Computed values

## NbSiCSn (space group Pmm2)
vdW-DF-cx results
volume: 17.0 Å³ per atom

## InN (space group Pa-3)
PBEsol results
volume: 14.3 Å³ per atom
expt.: InN (P63mc): volume = 15.39 Å³/atom (diffraction)

## Zn4S2SeTe (space group P3m1)
PBEsol results
remark: doubtful: the gap is so narrow that the bands may be inverted
hole mass (harmonic mean over directions): 0.256 m_e

## WVC2 (space group Pmm2), (100) in-plane biaxial strain of -0.75%
revPBE results
volume: 10.0 Å³ per atom

## FeGa2Te4 (space group P-42m)
SevenNet-0 (machine-learned potential) results
remark: not the ground state; without LO-TO splitting
highest zone-center phonon frequency: 214 cm⁻¹

## InPbO2 (space group P4/mmm)
MACE-MPA-0 (machine-learned potential) results
formation energy: -1.00 eV per atom

## Ta2O5 (space group Cmmm), +1.5% uniaxial strain along [001]
HSE06@PBE results
calculated smallest direct gap: 4.413 eV
expt.: unstrained Ta2O5 (Amm2): band gap = 4.0 eV (powder, diffuse reflectance)

## ordered InP0.5As0.5 (space group P-4m2), (001) in-plane biaxial strain of +1.5%
GFN1-xTB (tight binding) results
volume: 27.5 Å³ per atom